DFT results

formula & space group & case & experimental value & functional & remark & result \\
\hline
magnesium aluminium oxide spinel & - & biaxial ε∥ = -0.8%, (111) plane & unstrained MgAl2O4 (Fd-3m): thermal conductivity 15 W/(m K) (ceramic), thermal conductivity 19 W/(m K) (295 K); unstrained MgAl2O4 (spinel, Fd-3m): thermal conductivity 15.1 W/(m K) (ceramic) & PET-MAD-S 1.6+D3(BJ) (machine-learned potential) & - & mean lattice thermal conductivity at 300 K 39.02 W/(m K); lattice thermal conductivity across the c axis at 300 K 38.56 W/(m K); lattice thermal conductivity along the c axis at 300 K 39.95 W/(m K); mean lattice thermal conductivity at 300 K with a single isotope of each element 39.64 W/(m K) \\
CdBiS2Br & C2/m & - & - & r2SCAN+D4 & - & calculated smallest direct gap 2.179 eV \\
AlIn2Sc2N5 & C2/m & - & - & GAM & - & electron effective mass 0.53 electron masses \\
hexagonal trilithium phosphide & - & - & - & RS-DDH & - & calculated band gap 1.43 eV \\
InLiRb2F6 & Fm-3m & - & - & DFT (r2SCAN) & - & density 4.588 g/cm³; mean distance to the nearest neighbour 2.263 Å; lattice constant a 8.381 Å; mean distance from the In site to its 6 nearest neighbours 2.085 Å \\
Sc2SiGeSe6 & R3 & - & - & MACE-MPA-0+D3(BJ) (machine-learned potential) & without LO-TO splitting & highest zone-center phonon 449 cm⁻¹ \\
TiTaWCu & F-43m & - & - & rSCAN & - & density of states within about 0.2 eV of the Fermi level 0.868 states/eV per atom; mean Fermi velocity 3.375 10⁵ m/s \\
TiLuGe4 & Amm2 & - & - & DFT (PBEsol) & doubtful: it relaxed to a cell whose proportions differ from the given one's by over 8% & formation energy -0.57 eV per atom \\
YLaS2 & R-3m & - & - & PBEsol+SOC & - & density of states within about 0.2 eV of the Fermi level 0.517 states/eV per atom; mean Fermi velocity 6.249 10⁵ m/s \\
HfO2 (hafnium(IV) oxide) & Pmn2_1 & [100], [010] shear strain component = +2.25% & unstrained HfO2 (phase not stated): smallest direct gap 5.9 eV & HISS+SOC & - & calculated smallest direct gap 6.513 eV \\
Sn2Ag & Fm-3m & biaxial ε∥ = -1.6%, (111) plane & - & DFT (r2SCAN) & - & volume 25.8 Å³ per atom \\
Mo3ZrCN & Imm2 & - & - & hybrid DFT (HSE06) & - & density of states within about 0.2 eV of the Fermi level 0.390 states/eV per atom \\